Computed values

| compound | symmetry | case | measured | theory | average volume per atom [Å3/atom] |
|---|---|---|---|---|---|
| AlB2-type TiB2 | P6/mmm, hexagonal | (10-10) in-plane biaxial strain of +1.2% | unstrained TiB2 (P6/mmm): volume = 8.59 Å³/atom (diffraction) | rSCAN | 8.7 |
| NbReSSe3 | P3m1 | - | - | HSE06+D3(BJ) | 18.8 |
| CuHg2GaSe3S | Cm, monoclinic | - | - | r2SCAN+SOC | 24.4 |
| LaAuZn2In | F222, orthorhombic | - | - | DFT-r2SCAN | 21.4 |
| SrPtSb | P-6m2 | - | - | MACE-MPA-0 (machine-learned potential) | 27.4 |
| Al3B2As5 | Imm2, orthorhombic | (100) in-plane biaxial strain of +3% | - | DFT-r2SCAN | 19.9 |
| LaNiGa3 | I4mm, tetragonal | - | - | DFT-PBEsol | 18.3 |
| ScPt2Sn | P4/mmm | - | ScPt2Sn (Fm-3m): volume = 17.28 Å³/atom (diffraction) | DFT-HSE06 | 17.8 |
| CaZn2In | P4/mmm, tetragonal | - | - | DFT (LDA) | 19.9 |
| CsRbAgCl7 | I-4m2, tetragonal | - | - | r2SCAN+D4 | 30.0 |
| Hf3Zr | Pm-3m, cubic | - | - | DFT-PBEsol | 21.8 |
| MgPbSn2Te4 | P2/m, monoclinic | (001) in-plane biaxial strain of +4.5% | - | DFT-r2SCAN | 33.1 |